Calculated properties

DFT (r2SCAN) run on monoclinic WMo [C2/m] finished: unit cell dimension a = 9.992 angstrom, lattice parameter b = 3.160 angstrom, c = 8.940 angstrom, crystal density = 14.72 g cm⁻³, mean nearest-neighbour (NN) spacing = 2.734 angstrom, conventional unit-cell parameter β = 116.6 degrees
DFT (LDA) run on CsCl-type VMn(110), slab thickness = 8.0 Å (remark: doubtful) finished: mean nearest-neighbour (NN) spacing = 2.374 angstrom, slab thickness d between the centres of the outermost atoms = 5.956 angstrom, min. internuclear distance = 2.318 angstrom
PET-OMAD-S+D3(BJ) (machine-learned potential) run on gamma-gallium selenide, neutral V(Se) (site 1 of 2), biaxially strained by -1.5% in the (0001) plane, supercell of 28 atoms, selenium-rich finished: formation energy = 2.67 eV
DFT (LDA) run on hexagonal yttrium oxide(11-20) [P-3m1], slab thickness = 7.3 Å finished: ionisation energy = 4.75 eV
DFT (LDA) run on monoclinic hafnium trialuminide (HfAl3) [C2/m], Zn(Al) (site 1 of 3), 1/24 substitution (remark: doubtful: it includes the strain energy of another functional's geometry) finished: ΔE_sub = 0.11 eV
DFT (LDA) run on hexagonal Zn2SSe(10-10) [P63mc], slab thickness = 13.4 Å finished: calculated band gap = 1.46 eV
MACE-MPA-0 (machine-learned potential) run on HfNb3C2N2 [P-6m2], O substituting for N, 1 in 8 finished: ΔE_sub = -1.70 eV
DFT (LDA) run on cubic TaMnIrAl [F-43m] finished: polycrystalline longitudinal sound velocity = 5.654 km s⁻¹, polycrystalline transverse sound velocity = 3.068 km s⁻¹, θD^el = 426.4 K
hybrid DFT (HSE06) run on brucite-type H2CdO2, neutral V(H), 30 atoms/cell (remark: doubtful) finished: calculated largest gap near EF = 2.162 eV; vs expt.: H2CdO2 (P-3m1): band gap 4.45 eV (nanostructure, 40 nm, optical absorption)
DFT (LDA) run on WSSe, nanosheet (remark: doubtful) finished: ionisation energy = 5.47 eV
DFT (r2SCAN) run on rhombohedral Ti3W3Sb2 [R32], neutral V(Sb), 32 atoms/cell finished: average DOS within approximately ±0.4 eV of the Fermi level = 0.695 states/eV per atom
BLYP run on Ti2SiGe [Pmmm] finished: average DOS within approximately ±0.4 eV of the Fermi level = 0.614 states/eV per atom
HSEsol run on NaYbS2 [R-3m], (11-20) surface, 3.9 Å film (remark: 4f levels left out) finished: calculated minimum direct band gap = 4.007 eV
optB88-vdW run on trigonal ZrPtSe3Te [P3m1], neutral V(Pt), 24 atoms/cell finished: average DOS within approximately ±0.4 eV of the Fermi level = 0.307 states/eV per atom
DFT (LDA) run on alpha-potassium borohydride(110) [F-43m], slab thickness = 4.7 Å finished: calculated band gap = 5.90 eV
HSE06@PBE run on Ge2N2O [Cmc21], (010) surface, 11.7 Å film finished: calculated band gap = 3.01 eV